compound  symmetry  system  functional  result  expt.
In₄Te₂SeS  No. 156  neutral missing In atom (v_In) (site 1 of 4), 32-atom cell, μi = μi(pure element)  PET-OMat-S+D3(BJ) (machine-learned potential)  energy of formation 2.53 eV  -
ferric oxide  No. 167  -  PET-OMat-S (machine-learned potential)  V/N 10.6 Å^3/atom  Fe2O3 (C2/c): volume = 10.07 Å³/atom (293 K, diffraction)
Zn₂AsBr  No. 160  (112̄0) face, film 4.1 angstroms in thickness  PBEsol+D3(BJ)  conduction band minimum below the vacuum level 2.98 eV  -
BN  -  (110) film, about 8 Å thick, with Ga for the outermost B  DFT-PBEsol  E_vac − EF 3.10 eV  -